Computed values

Crystal  Space group  System  Method  Remark  Result  experimental value
Rb3KH4  Cmmm  -  PBEsol  doubtful  mean electron mass 0.48 electron masses  -
chalcopyrite As2MgSi  -  -3% biaxial strain parallel to (001)  r²SCAN+D3(BJ)  -  theoretical smallest direct gap 1.794 eV  unstrained As2MgSi (I-42d): optical gap = 1.83 eV (at an unstated temperature)
Hf2AsP  R3m  -  MACE-MPA-0 (machine-learned potential)  -  bulk modulus 131 GPa  -
Ru2N  Pnnm  -  PBEsol  -  density of states within about 0.4 eV of the Fermi level 0.833 states/eV per atom; highest zone-centre vibration of the computed cell 637.5 cm⁻¹  -